First-principles data

formula; symmetry; case; method; remark; result; observed
Zr3C2; P-3m1; -; PET-MAD-S 1.6 (machine-learned potential); -; lowest zone-center optical phonon frequency (negative if imaginary) 118.0 cm^-1; -
delafossite LaCuO2; R-3m; +3% uniaxial strain along [11-20]; SCAN0; -; computed energy gap 4.67 eV; -
BaLaRuO4; I4mm, tetragonal; -; PBEsol; without LO-TO splitting; highest optical phonon frequency at Γ 636 cm^-1; -
HfZrS4; P2/m; -; rVV10; -; formation energy -1.70 eV/atom; -
ZrRuSn; P-62m; -; PET-OMat-S (machine-learned potential); -; "C44 85.82 GPa; νH 0.321; polycrystalline longitudinal elastic wave velocity vl 5.020 km s⁻¹; polycrystalline shear wave velocity 2.580 km s⁻¹; Debye temperature ΘD from the average sound velocity 322.1 K"; -
MgZnSn2O6; Imm2; -; HSE06; -; computed energy gap 2.63 eV; -
Sr2ScRuO6; Fm-3m; -; rSCAN; not the ground state; maximum atom-resolved spin moment 2.055 μB; Sr2ScRuO6 (P21/c): ordered moment 1.97 μB (for Ru, 3 K, neutron powder diffraction)
SrCuNiP2; I-4m2, tetragonal; -; PBEsol; -; "electronic density of states near the Fermi level (within about 0.2 eV) 0.295 states/eV per atom; isotropic shear modulus μ (Hill approximation) 73.64 GPa; modulus of elasticity (Hill average) 179.7 GPa; C11 210.2 GPa; C12 53.75 GPa; C13 67.27 GPa"; -